Computed values

formula  space group  system  theory  volume per atom [Å³/atom]  experiment
SrLi4CS  P-6m2  -  PBEsol  17.3  -
NbP (niobium phosphide)  I4_1md  under 7.5 GPa  MACE-MPA-0 (machine-learned potential)  15.1  -
10H-SiC  P3m1  +1% uniaxial strain along [1-100]  PET-OMAD-S (machine-learned potential)  10.4  unstrained SiC (P3m1): volume = 10.34 Å³/atom (diffraction)
HgCdSTe  R3m  -  r2SCAN  30.5  -
AgSbSe2  P4/mmm  +1.5% uniaxial strain along [110]  r2SCAN  23.7  -
anti-NiAs-type niobium nitride  -  -  vdW-DF-cx  10.6  volume = 10.55 Å³/atom (diffraction)
Al4CuRu  P4/mmm  -  MACE-MPA-0 (machine-learned potential)  16.6  -
ZrTaGe2O8  Pmm2  -  PBE+D3(BJ)  10.8  -
AlBN2  P3m1  -  PBEsol  8.2  -
Zn2Mg2S3Se  P3m1  -  SevenNet-l3i5 (machine-learned potential)  22.6  -
Ru2ReYSi2  Cmmm  -  optB88-vdW  16.6  -
VGaS4  Cmmm  under 10 GPa  LDA  16.6  -
mullite-type Al4Bi2O9  -  biaxial ε∥ = -2.25%, (001) plane  PBEsol  11.6  unstrained Al4Bi2O9 (Pbam): volume = 11.91 Å³/atom (300 K, diffraction)
Al2GaB2N5  Cm  uniaxial strain ∥ [001]: +1%  PBEsol  8.7  -
In2Sc3YN6  Cm  uniaxial strain ∥ [100]: -2.25%  MACE-MPA-0 (machine-learned potential)  12.3  -
VTaK2O6  P4mm  -  MACE-MPA-0 (machine-learned potential)  15.5  -
Ga5P2As2Sb  R3m  -  PBE  23.7  -
Ga3AlO6  R-3  -  PBE  9.8  -
TaSiC2  P3m1  -  PBEsol  12.2  -
Ba3Ti2PbO9  Amm2  -  PBE  14.1  -
AlAs  P63/mmc  -  PET-MAD-S 1.6 (machine-learned potential)  22.0  AlAs (F-43m): volume = 22.67 Å³/atom (diffraction)
HfN  P63/mmc  -0.5% biaxial strain in the (0001) plane  PBEsol  11.4  unstrained HfN (Fm-3m): volume = 11.53 Å³/atom (diffraction)
Ga2AlP2Sb  P3m1  -  r2SCAN  23.0  -
BN (boron nitride)  P-6m2  atoms initially in the WC-type arrangement  rev-vdW-DF2  5.9  BN (F-43m): volume = 5.91 Å³/atom (diffraction)